Formula & Symmetry & Case & Theory & Remark & Result & experiment \\
\hline
Rb2KNiF6 & I4/mmm & - & r²SCAN+U & the magnetic order is undecided & largest atomic moment 0.89 μB; magnetisation 0.07 T; lead of parallel spins over the best other order 0.0 meV per magnetic atom & - \\
GaB2AsO6 & C2 & - & r2SCAN meta-GGA & - & formation energy -2.07 eV per atom & - \\
Ge2VO6 & P42/mnm & - & DFT (PBE) & - & density 5.47 g/cm³; energy above competing phases 20 meV/atom; cohesive energy 5.33 eV/atom & - \\
Fe3Al2Si3O12 & Cc & - & r²SCAN+U & - & formation energy -2.71 eV per atom & Fe3Al2Si3O12 (almandine, Ia-3d): formation enthalpy -5261.3 kJ/mol (298 K) \\
Ca3Pd & Pnma & - & r2SCAN meta-GGA & - & volume 31.5 Å³ per atom & - \\
Ca3P3N7 & P2/c & gap: G0W0, wavelength: 589, thickness: 500 & r²SCAN with independent particles and G0W0's gap, at 589 nm & - & refractive index at 589 nm, if that lies below the direct gap 2.02; birefringence at 589 nm, if that lies below the direct gap 0.051 & - \\
Cr3ZnSb3Te & P3m1 & - & r2SCAN meta-GGA & - & largest atomic moment 3.48 μB; magnetisation 0.00 T; size of the spin polarisation at Fermi level 0.0 %; lead of parallel spins over the best other order -50.4 meV per magnetic atom & - \\
2H-TaTe2 & P63/mmc & no spin & r²SCAN+rVV10 & - & theoretical band gap 0.00 eV & TaTe2 (C2/m): band gap 0 eV (metallic, no gap) \\
α-Hg3S2Cl2 & I213 & - & HSE06+D3 & - & magnetic moment 0.00 μB per atom & - \\
CaCd(CO3)2 & R-3 & - & r2SCAN meta-GGA & - & theoretical band gap 4.26 eV & - \\
AgGaP2Se6 & P-31c & - & an optimally tuned hybrid (PBE-based) & - & tuned share of exact exchange at short range 30.4 %; spread of the Wannier function that it's tuned on 2.59 Å² & - \\
Ba2RuPo6 & Fm-3m & - & r²SCAN+rVV10 & - & largest atomic moment 0.58 μB; magnetisation 0.00 T; size of the spin polarisation at Fermi level 0.0 %; lead of parallel spins over the best other order -5.9 meV per magnetic atom & - \\
Lu2Hf2BS3 & P-3m1 & spin polarisation off & DFT (PBE) & - & formation energy -1.46 eV per atom & - \\
HgSnF6 & R-3 & - & r2SCAN meta-GGA & - & density 5.91 g/cm³; energy above competing phases -32 meV/atom; cohesive energy 3.42 eV/atom & - \\
Hf2Ni8Be9 & R-3m & - & r2SCAN meta-GGA & - & magnetic moment 0.00 μB per atom & - \\
LiSc2Ag & P4/nmm & - & DFT (PBE) & - & formation energy -0.13 eV per atom & - \\
Sc2Os & I4/mmm & - & r2SCAN meta-GGA & - & volume 20.2 Å³ per atom & - \\
Mn5Nb2O12 & R-3 & - & r2SCAN meta-GGA & - & magnetic moment 0.47 μB per atom & - \\
Hg6Si3Te11 & P1 & - & r2SCAN meta-GGA & - & theoretical band gap 1.24 eV & - \\
GaAlSb2Se6 & Pmn21 & - & r²SCAN+D3 & - & density 5.21 g/cm³ & - \\
SrMn2P2 & P-3m1 & - & r2SCAN meta-GGA & - & density 4.07 g/cm³; cohesive energy 3.98 eV/atom & - \\
GeSiH2 & P213 & - & r2SCAN meta-GGA & - & density 2.70 g/cm³; energy above competing phases 95 meV/atom; cohesive energy 3.21 eV/atom & - \\
orthorhombic LiGaS2 & - & - & the Wannier-Mott model (on r²SCAN's masses and permittivity) & by the Wannier-Mott model & theoretical binding energy of the exciton that the optical gap counts 0.16 eV & - \\
CsCl-type HfOs & - & - & r2SCAN meta-GGA & - & lowest optical vibration at Γ 156 cm⁻¹; highest vibration at Γ, without the longitudinal shift 156 cm⁻¹ & - \\